With DFT (PBEsol), we obtain for IrPt2PdSi4 (Pm) (-1.5% uniaxial strain along [010]) a density of states within about 0.2 eV of the Fermi level of 0.236 states/eV per atom, an energy relative to the unstrained cell of 1.541 meV/atom and a uniaxial stress, positive in tension of -2.140 GPa. With GW (G0W0 from PBE), we obtain for tetragonal BaO3Ti (+2% biaxial strain in the (001) plane) a calculated band gap of 3.24 eV. When unstrained BaO3Ti (P4mm) is measured, the band gap is 3.1 eV (bulk). With PET-OMat-S (machine-learned potential), we obtain for lithium platinum oxide (Li8PtO6) (R-3) (at 5 GPa) a volume of 8.3 Å³/atom. With MACE-MPA-0+D3(BJ) (machine-learned potential), we obtain for lutetium yttrium aluminum oxide (LuYAl2O6) (Imm2) (on the lattice of LaYAl2O6) (remark: without LO-TO splitting) a highest zone-center phonon frequency of 701 cm-1. With hybrid DFT (HSE06), we obtain for strontium lead tin oxide (Sr2PbSnO6) (Fm-3m) a calculated band gap of 1.37 eV. Calculations on CrFeGeSi (P21) (+0.5% biaxial strain in the (100) plane) with DFT (LDA) yield a net magnetic moment of 0.40 μB/atom. Calculations on rutile-type IrO2 with LAK yield a volume of 11.1 Å³/atom. In the lab, it shows a volume of 10.68 Å³/atom (diffraction). With PET-OMat-S (machine-learned potential), we obtain for InGaSb2 (C222) a shear modulus (Hill average) of 16.07 GPa, a Young's modulus (Hill average) of 43.32 GPa, a Poisson's ratio (Hill average) of 0.348, a longitudinal speed of sound in a polycrystal of 3.192 km/s, a transverse speed of sound in a polycrystal of 1.541 km/s and an elastic Debye temperature of 173.5 K. With Stillinger-Weber (force field), we obtain for cadmium mercury zinc sulfide (CdHg2ZnS4) (Cm) (+3% shear strain between [010] and [100]) an energy relative to the unstrained cell of 1.452 meV/atom and a shear stress of 0.654 GPa. Calculations on AgPd (P3m1) (-1.2% biaxial strain in the (11-20) plane) with DFT (PBE) yield a strain normal to the (11-20) plane of 1.350 %. With SevenNet-l3i5 (machine-learned potential), we obtain for scandium gallium nitride (Sc2GaN3) (P-3m1) a volume of 10.9 Å³/atom. Calculations on AlGe2SbTe5 (P3m1) with rVV10 yield a formation energy of -0.15 eV/atom.